How well do first-principles methods describe C19H14F6N2 (P-1)?

### Volume
| source | value | notes |
|---|---|---|
| experiment | 10.38 Å³/atom | 90 K, diffraction |
| HSE06+D3 | 10.18 Å³/atom | calculated |
| PET-MAD-S 1.6+D3(BJ) (machine-learned potential) | 10.15 Å³/atom | calculated |